We ran DFT-HSE06 on PbF2 (lead fluoride) (space group No. 225) and found that its computed minimum direct band gap is 5.932 eV. Experimentally, it has a band gap of 5.0 eV (cubic).
We ran HSE06@PBE on WSeS (space group C2/m) and found that its computed minimum direct band gap is 1.978 eV. Experimentally, WSeS (alloy, P63/mmc) has an optical gap of 1.77 eV (1 layer, micro-photoluminescence peak).